DFT results

At the PBE level, Al5N2P2As in Cm shows a volumetric mass density of 3.037 g/cm^3, a mean distance to the closest neighbouring atom of 2.076 Å, a lattice parameter a of 18.81 Å, a length of lattice vector b of 3.585 Å, a c-axis lattice parameter of 5.046 Å and a conventional unit-cell parameter β of 105.5 deg. According to MACE-MPA-0 (machine-learned potential), ordered Ge1.5Si1.5N4 in R3 (under biaxial strain of -1% in the (0001) plane) has a mean atomic volume of 10.6 Å³ per atom. At the PBE level, Zr6FeTe2 in P-62m shows a mean atomic volume of 21.2 Å³ per atom. According to HSEsol, Ga4InN5 in R-3m has a computed minimum vertical band gap of 2.134 eV. In experiments on Ga4InN5 (alloy, P63mc), the band gap is 2.58 eV (film, 51 nm, band-edge photoluminescence peak).